Computed values

In the lab, Co (Fm-3m) shows a mean surface energy of 1.95 J/m² (solid-vapour, near melting point). At the EAM (force field) level, the (001) surface of Co in Fm-3m (5.2 Å film) shows a surface energy of 2.75 J m⁻².

At the GGA-PBEsol level, S substituting for P (next to 1 Al and 3 In) in InAlPAs in R3m (1 in 8) shows a lattice constant a of 4.090 Å, a lattice parameter c of 40.07 Å, an average bond length at the dopant site (4 nearest neighbors) of 2.561 Å and a ΔV_atom/V_atom of 0.409 %.

Experimentally, TiN (Fm-3m) has a work function of 4.7 eV. According to GGA-PBEsol, the (11-20) surface of TiN in P-6m2 (10.1 Å film) has a WF of 3.81 eV.

According to GGA-PBEsol, PdSr₂O₃ (001) in No. 71 (thickness t = 6.4 Å) has an EA of 2.63 eV.

As measured, MgGeO3 (Pbca) has an optical gap of 5.68 eV (polycrystal, 295 K, diffuse reflectance). According to PBE0@PBE, ilmenite-type MgGeO₃ has a theoretical E_gap of 6.51 eV.

At the GGA-PBE level, an Ag dopant on a Rh site in RhRu₅ in No. 25 (Ag doping level: 12.5%) shows a DOS within ~0.4 eV of E_F of 0.940 states/eV per atom.

At the DFT-LDA level, ordered In₀.₅AlGa₀.₅O₃ in No. 146 shows an average electron effective mass of 0.33 m_e.

At the r2SCAN meta-GGA level, a (100) thin film of ordered Hf₀.₅Ti₀.₅Ge₀.₅Si₁.₅ (roughly 9 angstroms thick, using the ordered phase's crystallographic axes) shows a DOS within ~0.2 eV of E_F of 0.398 states/eV per atom.

According to GGA-PBEsol, Pd₂CaP₂ (100) in No. 139 (thickness t = 4.1 Å) has a surface energy of 1.05 J m⁻².

According to HSE06 hybrid DFT, the neutral H interstitial in ordered Mg₂Hf₀.₅Ti₀.₅O₄ in No. 12 (28 atoms per supercell) has a theoretical energy gap between occupied and unoccupied states of 0.000 eV.

At the r²SCAN+D3(BJ) level, a 2D sheet of SnHf₂S₆ in No. 12 (2L) shows a ⟨d_NN⟩ of 2.521 Å, a thickness d from the bottommost to the topmost atom of 8.981 Å and an average spacing between adjacent layers of 5.949 Å.

At the SevenNet-0 (machine-learned potential) level, Al₄CuPt in No. 97 shows an atomic volume of 15.7 Å³/atom.

At the GGA-PBE level, ordered Hf₀.₅Zr₀.₅Si₀.₅Ge₀.₅O₄ in No. 119 shows an average electron effective mass of 0.77 m_e.

Experimentally, undoped CsBr (CsCl type, Pm-3m) has a band gap of 7.3 eV (mostly low-temperature values). At the HSE06 hybrid DFT level, Se substituting for Br in CsBr in I4/mmm (under -1.5% of biaxial strain in the (001) plane, 1 in 16) shows a theoretical largest eigenvalue gap in the neighborhood of the Fermi level of 2.648 eV, a theoretical energy gap between occupied and unoccupied states of 1.562 eV, a total spin moment per cell of 1 Bohr magnetons and a largest local magnetic moment (spin contribution) of 0.514 Bohr magnetons.

According to r2SCAN meta-GGA, In2GaAlP4 in Cm has an atomic volume of 22.9 Å³/atom.

At the optB88-vdW level, neutral Ge on the Pd site in Heusler Pd₂LiGe (32-atom host supercell, chemical potentials taken from the elemental phases) (remark: doubtful: it includes the strain energy of another functional's geometry) shows a formation energy of 1.67 eV.

According to GGA-PBE, Ga₂NP in No. 156 has a DOS within ~0.4 eV of E_F of 0.073 states/eV per atom.

As measured, Nb (Im-3m) has a volume of 18.56 Å³/atom (diffraction). According to GGA-PBE, Nb has an atomic volume of 18.2 Å³/atom.

At the GGA-PBE level, neutral As on the P site (site 1 of 3) in ordered Ga₀.₂₅Al₀.₇₅P₀.₇₅As₀.₂₅ in No. 25 (32 atoms per supercell) shows a mean outward relaxation of the nearest neighbours around the defect of 0.063 Å and a maximum host-atom displacement of 0.065 Å.

At the HSEsol level, SrGeTeS₆ (11-20) in No. 149 (thickness t = 6.3 Å) (remark: doubtful: the cells may differ in a second way, such as a distortion that only some of them made, so their differences needn't come from the stated change) shows an ionization energy of 7.08 eV.

At the r2SCAN meta-GGA level, Ga₃PAsSb (11-20) in No. 156 (thickness t = 4.1 Å) shows an ionization energy of 5.40 eV.

At the GGA-PBE level, PtHfSi (010) in No. 62 (thickness t = 7.7 Å) (remark: doubtful: it includes the strain energy of another functional's geometry) shows a surface energy of 2.24 J m⁻².

According to optB88-vdW, the (11-20) surface of Si2CGe in P3m1 (6.9 Å film) has an ionization energy of 4.63 eV.

According to PBE+D3(BJ), chalcopyrite AlCuSe₂ (110) (thickness t = 3.9 Å) has an EA of 3.39 eV.